At the HSE level, cubic perovskite BaSiO3 shows a calculated smallest direct gap of 3.304 eV.

At the DD-RSH-CAM level, CSe2 [No. 205] shows a calculated smallest direct gap of 4.929 eV.

At the HSE level, Pb5SnS5Te [P3m1] (-0.5% biaxial strain in the (0001) plane) shows a calculated smallest direct gap of 0.858 eV.

At the HSE level, YScO3 [Pnma] (+1.5% uniaxial strain along [100], other dimensions held) shows a calculated smallest direct gap of 6.249 eV and a median of the optical transition energies of 10.13 eV.

According to rVV10, CO2-III (under 4 GPa pressure) has a calculated smallest direct gap of 7.080 eV.

According to DD-r2SCANH, Fr3KBr4 [Cmmm] (-1.5% uniaxial strain along [010]) has a calculated smallest direct gap of 6.694 eV.

At the r²SCAN level, ordered Cd0.5Zn0.5Te [No. 33] shows a calculated smallest direct gap of 1.461 eV.

At the GGA-PBEsol level, kyanite (Al2SiO5) (uniaxially strained by -2.4% along [100]) shows a calculated smallest direct gap of 5.769 eV. As measured, unstrained Al2SiO5 (kyanite, P-1) has a band gap of 9.4 eV (300 K, normal-incidence specular reflectance).

According to HSE06+D3, Ga3AlTeSe3 [No. 156] (under 3 GPa pressure) has a calculated smallest direct gap of 1.508 eV and a direction-averaged hole mass m_h (harmonic mean) of 0.276 m_0.

According to TASK, ordered KI1.5Br0.5 [No. 12] has a calculated smallest direct gap of 2.578 eV.

At the DD-r2SCANH level, Ba2AlTaO6 [No. 225] shows a calculated smallest direct gap of 5.962 eV.

According to r²SCAN, K2Fe2AlGaH12 [No. 5] (biaxially strained by +1.5% in the (001) plane) has a calculated smallest direct gap of 1.706 eV.

At the PBE0@PBE level, WTeO6 [Cmmm] shows a calculated smallest direct gap of 3.571 eV.

According to GGA-PBEsol, Cs4Au2PSb [No. 38] has a calculated smallest direct gap of 1.046 eV.

At the HSEsol level, SbAs5S3Se6 [No. 8] (uniaxially strained by -1.5% along [100]) shows a calculated smallest direct gap of 0.802 eV.

According to GW (G0W0 from HSE06), PdSeBr [No. 12] (in the PdSBr lattice) has a calculated smallest direct gap of 2.420 eV.

According to HSE12s, Y2Si2O7 [No. 227] (uniaxially strained by +0.5% along [110]) has a calculated smallest direct gap of 7.162 eV.

According to LC-ωPBE, Ba2Ti2SnO8 [C2/m] has a calculated smallest direct gap of 10.05 eV.

At the GGA-PBEsol level, Li2HgSnSSe3 [No. 8] shows a calculated smallest direct gap of 0.914 eV.

According to HSE, PbGe2Cl6 [No. 12] has a calculated smallest direct gap of 3.812 eV.

According to GGA-PBEsol, ZnIn2S2TeSe [No. 1] has a calculated smallest direct gap of 0.901 eV.

At the LDA level, chalcopyrite AgGaSe2 [I-42d] shows a calculated smallest direct gap of 0.155 eV. In experiments on it, the band gap is 1.7 eV (optical absorption edge).

At the r²SCAN level, Sn3PbO8 [No. 6] (biaxially strained by -2% in the (001) plane) shows a calculated smallest direct gap of 1.188 eV.

According to CAM-B3LYP, HfZrMo4O16 [No. 6] (+1.6% equibiaxial strain in (001), other strain components zero) has a calculated smallest direct gap of 8.140 eV.

At the r2SCAN+D3(BJ) level, CH2ClI [No. 33] (biaxially strained by +1% in the (001) plane) shows a calculated smallest direct gap of 3.817 eV.

According to HSE, Pb2LaBiO6 [C2/m] has a calculated smallest direct gap of 2.825 eV.

At the TASK level, NaNCO [No. 63] (under 8 GPa pressure) shows a calculated smallest direct gap of 6.291 eV.

According to SCAN0, Ag4In4S6TeSe [No. 1] (in the Ag4Tl4S6TeSe lattice) has a calculated smallest direct gap of 2.084 eV.

According to HSE, K3BP2 [No. 15] has a calculated smallest direct gap of 2.635 eV and a direction-averaged hole mass m_h (harmonic mean) of 1.139 m_0.

At the EV93 level, ordered In0.5Al0.5Cl3 [No. 5] shows a calculated smallest direct gap of 4.484 eV.

According to r2SCANh, Al3Ga3S6TeSe2 [No. 8] (biaxially strained by +2% in the (001) plane) has a calculated smallest direct gap of 1.730 eV.

According to GAM, HgCd6S7 [No. 160] has a calculated smallest direct gap of 1.063 eV.